{"compound": "hexagonal GeSb4Te7", "space_group": "P-3m1, No. 164", "method": "rev-vdW-DF2", "cell volume per atom [A^3/atom]": 31.6}
{"compound": "PbCdS2", "space_group": "I-42d, No. 122", "method": "GGA-PBEsol", "cell volume per atom [A^3/atom]": 25.7}
{"compound": "AuI", "space_group": "Cmcm, No. 63", "method": "r2SCAN+D3(BJ)", "remark": "doubtful: it relaxed to a cell whose proportions differ from the given one's by over 8%", "cell volume per atom [A^3/atom]": 33.9, "measured": "AuI (P42/ncm): volume 32.48 Å³/atom (diffraction)"}
{"compound": "Y2Re2CSi2", "space_group": "C2/m", "system": "at 9 GPa", "method": "r²SCAN", "cell volume per atom [A^3/atom]": 16.2}